Computed values

crystal  space group  system  experiment  theory  remark  result
YNbO4  P2/c, No. 13  at p = 2.5 GPa  YNbO4 (C2/c): optical gap = 4.4 eV (at an unstated temperature, from Tauc plots of transmittance, on a single crystal)  DFT-PBEsol  -  calculated bandgap 3.41 eV
NbVCo2Sb2  P-4m2  -  -  MACE-MPA-0 (machine-learned potential)  -  min. optical phonon freq. at Γ (imag. as negative) 96.75 cm^-1
InZn2  I4/mmm  -  -  PET-OMat-S (machine-learned potential)  -  min. optical phonon freq. at Γ (imag. as negative) 40.88 cm^-1
La2PdZnAs2O2  P-4m2, No. 115  +2.4% biaxial strain parallel to (110), zero out-of-plane strain  -  DFT-PBEsol  -  density of states within about 0.2 eV of the Fermi energy 0.459 states/eV per atom; strain energy 11.40 meV/atom; mean in-plane stress σ∥ (positive = tensile) 3.959 GPa
CaSn2  P-3m1, No. 164  +4.5% axial strain along [11-20] at fixed cross-section  -  DFT-PBEsol  -  tension-positive uniaxial stress 2.798 GPa
CoPtCu  Imm2, No. 44  -  -  DFT-HSE06  -  average volume per atom 13.5 Å3/atom
LaSc2Br3At6  Cm, No. 8  -  -  rVV10  -  min. optical phonon freq. at Γ (imag. as negative) 22.94 cm^-1
TiIn  Pmma, No. 51  -  -  DFT-PBEsol  -  heat of formation -0.15 eV atom⁻¹
NiGe  I41/amd, No. 141  -  -  DFT-r2SCAN  -  in-plane ρ0 × λ (⊥ c) 7.548 10⁻¹⁶ Ω m²; bulk resistivity × MFP, c direction 8.426 10⁻¹⁶ Ω m²
InGa2P3  Imm2, No. 44  -  -  SCAN  -  calculated minimum direct band gap 1.728 eV
BaMgBO3F  P-6  -  -  r2SCAN+D3(BJ)-ATM  -  calculated minimum direct band gap 5.731 eV
RhPt3  P4/mmm, No. 123  -  -  r2SCAN+D3(BJ)-ATM  -  density of states within about 0.2 eV of the Fermi energy 1.733 states/eV per atom; mean Fermi velocity ⟨vF⟩ 3.446 10⁵ m/s; Drude plasma energy ħω_p averaged over directions 7.653 eV; bare in-plane plasma frequency ωp,ab 7.897 eV; bare c-axis plasma frequency ωp,c 7.140 eV; mean ρ0 × λ over crystal directions 3.954 10⁻¹⁶ Ω m²
Heusler Rh2CuSn  Fm-3m, No. 225  -  -  DFT (LDA)  -  heat of formation -0.33 eV atom⁻¹
Mg2CdZnO4  R-3m, No. 166  -  -  v2-sregTM  doubtful  hole effective mass (harmonic mean over directions) 1.133 mₑ
Sc2PdAg  Fm-3m  -  -  HSEsol  -  average volume per atom 18.4 Å3/atom
Ra4BiP3H4  R3m, No. 160  -  -  DFT-HSE06  -  electron effective mass m* 0.48 mₑ
Ni3In2Sn  P6/mmm, No. 191  -  -  HISS  -  calculated bandgap 0.00 eV
LiNbO3-type MgTiO3  R3c, No. 161  -  MgTiO3 (R-3): static permittivity = 17  DFT-PBEsol  -  low-frequency dielectric constant 23.4
delafossite AgAlO2  R-3m  +1% biaxial strain in the (0001) plane  -  LAK  -  strain energy 2.363 meV/atom; mean in-plane stress σ∥ (positive = tensile) 3.610 GPa
AuCuGa2Se4  I-4, No. 82  -  -  r2SCAN+D3(BJ)  -  average volume per atom 22.8 Å3/atom
Li2MgZnAs2  P-4m2  -  -  PET-OMat-S (machine-learned potential)  -  incompressibility 52 GPa
Ti4ZrC4  I4/m, No. 87  -  -  DFT-PBEsol  -  density of states within about 0.2 eV of the Fermi energy 0.301 states/eV per atom; arithmetic mean of the Voigt and Reuss shear moduli 155.9 GPa; isotropic Young's modulus in the Voigt–Reuss–Hill (VRH) scheme 375.8 GPa; stiffness matrix element C11 433.2 GPa; stiffness matrix element C12 86.40 GPa; stiffness matrix element C13 95.46 GPa
InGa2BAs4  R3m, No. 160  -1.6% biaxial strain parallel to (0001)  -  DFT-r2SCAN  -  strain perpendicular to the (0001) plane 0.704 %
YSi2  P6/mmm, No. 191  uniaxial strain ε = -0.8% along [0001]  unstrained YSi2 (P6/mmm): volume = 17.53 Å³/atom (diffraction)  DFT-HSE06  -  average volume per atom 18.8 Å3/atom